DFT results

In2Se2S in R3m by the study of doping limits (r²SCAN+rVV10, against HSE06's band edges) → p-type doping limit above the VBM 0.37 eV, upper limit of the Fermi level under n-type doping, measured down from the CBM -0.36 eV
TaS2 in P-62c by r²SCAN+rVV10 (remark: the magnetic order is undecided) → maximum magnetic moment on an individual atom 0.30 μB, μ0M 0.00 T, absolute DOS spin polarization at EF 0.00 %, E(lowest non-FM order) − E(FM) -1 meV per magnetic atom
ordered K1.5Na1.5Be2ZnP3 in C2/m by the study of doping limits (r²SCAN, against HSE06's band edges) → p-type doping limit above the VBM -0.33 eV, upper limit of the Fermi level under n-type doping, measured down from the CBM -0.14 eV, higher of the two doping limits, each measured into the gap from its band edge -0.14 eV
Ti7Sn8SbF48 in P4/mmm by hybrid DFT (HSE06) → theoretical E_gap 2.38 eV
ordered Na0.5Li0.5BiO3 in P-1 by r²SCAN+rVV10 → net magnetic moment μ 0.00 μ_B/atom
Ba9Hg2Te9 in P4/mmm by r²SCAN+rVV10 → net magnetic moment μ 0.00 μ_B/atom
Ni3InSnS2 in R-3m by DFT (r2SCAN) → average volume per atom 16.0 Å³/atom
Mg3SbN in Pm-3m by r²SCANh → heat of formation -0.77 eV per atom
Ca3C16I2 in R-3m by r²SCAN+rVV10, for its lowest face → surface energy 0.10 J/m2, workfunction ϕ 3.20 eV
Ca2PbO4 in Fd-3m by DFT (r2SCAN) → incompressibility 113 GPa
Zr5Cd4PbB8 in P-6m2 by DFT (r2SCAN) → average volume per atom 14.6 Å³/atom
BiW2Se3SBr2Cl in C2 by DFT (r2SCAN) → density 6.42 g cm⁻³, formation energy ΔEcp relative to the most competing phases 26 meV per atom, cohesive energy 4.03 eV per atom
YNb3O6 in P6322 by DFT (r2SCAN) → net magnetic moment μ 0.00 μ_B/atom
NaSc6RuI12 in R-3, (11-20) surface plane by r²SCAN+rVV10 → CO adsorption energy with the functional used in this calculation -0.72 eV, CO bond distance in the adsorbed state 1.126 angstrom
Bi2Cd3OF10 in R-3m by r²SCAN+rVV10 → net magnetic moment μ 0.00 μ_B/atom
CaYMgNbO6 in P2_1 by hybrid DFT (HSE06) → theoretical E_gap 5.43 eV
monoclinic MoO2 in P2_1/c, (011) surface plane by RPBE → adsorption energy of atomic hydrogen at the GGA-RPBE level -0.63 eV
K2Y3Cu4Sn4 in R-3m by r²SCAN+rVV10 → density 5.07 g cm⁻³, formation energy ΔEcp relative to the most competing phases 68 meV per atom, cohesive energy 3.95 eV per atom, density of states at the Fermi energy 0.47 per eV per atom
Cu3Ga in P6_3/mmc, (0001) surface plane by r²SCAN+rVV10 → electron work function 4.95 eV
AgMg2GaSe4 in Pmn21 by DFT (r2SCAN) → theoretical E_gap 2.07 eV
KBi3O5 in Pc by DFT (r2SCAN) → theoretical E_gap 2.33 eV
MgRhSn2 in C2/m by DFT (r2SCAN) → heat of formation -0.43 eV per atom
AcSe2 in P2_1/c by r²SCAN+rVV10 → net magnetic moment μ 0.00 μ_B/atom
Ni2Cu4Sn5 in C2/c by DFT-LDA → net magnetic moment μ 0.00 μ_B/atom
TlInTeO6 in Cmmm by r²SCAN+rVV10 → heat of formation -1.30 eV per atom
Sc3RuBr4 in I4_1/a by r²SCAN+rVV10 → net magnetic moment μ 0.06 μ_B/atom
ilmenite-type MgGeO3 by hybrid DFT (HSE06) → theoretical E_gap 5.97 eV; vs experiment: MgGeO3 (Pbca): optical gap = 5.68 eV (polycrystal, 295 K, diffuse reflectance)
ScNi3 in P-4m2 by DFT (r2SCAN) → shear modulus 77 GPa, tensile modulus 200 GPa
In3Se4S in Cm by r²SCAN+rVV10 → shear modulus 12 GPa, tensile modulus 33 GPa
Ca4Ni3O10 in P2_1/c, (010) surface plane by DFT (r2SCAN) (remark: on (010), C next to Ni, H to Ni and O) → energy barrier for dissociative chemisorption of CH4(g) with the chosen functional 0.47 eV, CH4 dissociation barrier relative to the adsorbed molecule at the DFT level used 0.65 eV, ETS for CH4 dissociation with this run's functional 0.47 eV
TaMnSi4 in P4/mmm by DFT (r2SCAN) (remark: the magnetic order is undecided) → net magnetic moment μ 0.00 μ_B/atom
Si3N4 in P6/m by DFT (r2SCAN) → incompressibility 160 GPa; vs experiment: Si3N4 (phase not stated): bulk modulus = 235 GPa (ceramic)